First-principles data

compound, symmetry, system, method, remark, result, expt.
3R-tungsten disulfide, -, under +1.5% shear between [1-100] and [11-20], r²SCAN+rVV10, -, calculated band gap Eg 1.13 eV, "unstrained WS2 (3R, R3m): optical gap = 2.07 eV"
CsKBe2Br6, "Cm, no. 8", biaxially strained by +0.75% in the (100) plane, GLLB-SC, -, calculated band gap Eg 8.12 eV, -
NbFe4, "I4/mmm, no. 139", -, PBEsol, -, second-order elastic constant C13 181.4 GPa; second-order elastic constant C33 301.1 GPa; second-order elastic constant C44 89.38 GPa; largest local magnetic moment (spin contribution) 2.472 Bohr magnetons; Poisson's ratio νH in the Hill approximation 0.344; longitudinal sound speed in the polycrystalline material 5.987 km s⁻¹, -
Mg3Cu2Pb, "P4/mmm, no. 123", -, r²SCAN, -, calculated band gap Eg 0.00 eV, -
TaV2, "I4/mmm, no. 139", -, r²SCAN, -, intrinsic resistivity at 300 K 36.7 micro-ohm cm, -
SnBrI3, P21, -, rVV10, -, G_VRH 3.84 GPa; E_VRH 10.09 GPa; Poisson's ratio νH in the Hill approximation 0.315, -
HfCl2, R3m, -, BEEF-vdW, -, calculated band gap Eg 0.84 eV, -
HfAuSn, "F-43m, no. 216", -, LDA, -, electronic density of states near the Fermi level (within about 0.2 eV) 0.746 states/eV per atom; mean magnitude of the group velocity on the Fermi surface 4.169 10⁵ m/s; G_VRH 26.53 GPa; E_VRH 74.77 GPa; second-order elastic constant C11 164.4 GPa; second-order elastic constant C12 123.1 GPa, -
In4Ga3N3As4, "R3m, no. 160", -, PBEsol, -, electronic density of states near the Fermi level (within about 0.4 eV) 0.104 states/eV per atom, -
Sr2CN2O, "R-3m, no. 166", -, MACE-MPA-0 (machine-learned potential), without LO-TO splitting, maximum zone-center phonon frequency (no LO-TO splitting) 2108 cm⁻¹, -
ordered Sn0.5Ge0.5S2, "I-4, no. 82", biaxially strained by +1.5% in the (100) plane, HSE06, -, c-axis lattice parameter 9.533 Å; mass density 3.185 g/cm³; ⟨dNN⟩ 2.255 Å; distance from sulfur to the closest atom in its first coordination shell 2.221 Å; longest S–neighbour distance in the first coordination sphere 2.417 Å, -
CuAu-ordered In0.5Ga0.5P, "P-4m2, no. 115", uniaxially strained by +0.5% along [001], MACE-MPA-0 (machine-learned potential), -, strain energy 0.126 meV atom⁻¹; σ_uniaxial (tensile > 0) 0.337 GPa, -
TiWC, Cm, -, HSEsol, -, calculated band gap Eg 0.00 eV, -
Ba3CaTe4, Cmmm, +2% biaxial strain in the (001) plane, PBEsol, -, εs 14.8, -
BaTaN2, "R-3m, no. 166", -, PET-OMat-S (machine-learned potential), -, min. optical phonon freq. at Γ (imag. as negative) 34.00 cm⁻¹, -
SrCu4As2, "R-3m, no. 166", -, r²SCAN+SOC, -, volume per atom 16.8 A^3/atom, volume = 17.08 Å³/atom (diffraction)
In2SnGeS4, P2/m, -, MACE-MPA-0 (machine-learned potential), -, G_VRH 19.97 GPa; E_VRH 53.58 GPa; Poisson's ratio νH in the Hill approximation 0.342; longitudinal sound speed in the polycrystalline material 4.088 km s⁻¹; polycrystalline shear wave velocity 2.006 km s⁻¹; Debye temperature derived from elastic moduli 235.9 K, -
CsLuRuH6, F-43m, -, vdW-DF2, -, formation energy -0.23 eV/atom, -
AgScS2, "P3m1, no. 156", -, LDA, -, εs 18.4, -
cubic rubidium magnesium chloride, -, -, DD-r²SCANH, -, calculated lowest direct bandgap 8.296 eV, -
TaMoVCrC2, "P4mm, no. 99", uniaxially strained by -2% along [110], PBEsol, without LO-TO splitting, maximum zone-center phonon frequency (no LO-TO splitting) 705 cm⁻¹, -
RuGaGe, "F-43m, no. 216", -, LDA, -, formation energy -0.10 eV/atom, -
CrCu3TeSe3, "R3m, no. 160", -, r²SCAN, -, mass density 5.500 g/cm³; ⟨dNN⟩ 2.387 Å; a-axis lattice constant 8.111 Å; c-axis lattice parameter 9.651 Å; mean interatomic distance between selenium and its 4 nearest neighbouring atoms 2.385 Å; mean interatomic distance between tellurium and its 4 nearest neighbouring atoms 2.559 Å, -
HfRe, "Pm-3m, no. 221", -, vdW-DF3-opt2, -, second-order elastic constant C44 79.74 GPa; Poisson's ratio νH in the Hill approximation 0.328; longitudinal sound speed in the polycrystalline material 4.338 km s⁻¹; polycrystalline shear wave velocity 2.196 km s⁻¹; Debye temperature derived from elastic moduli 283.4 K, -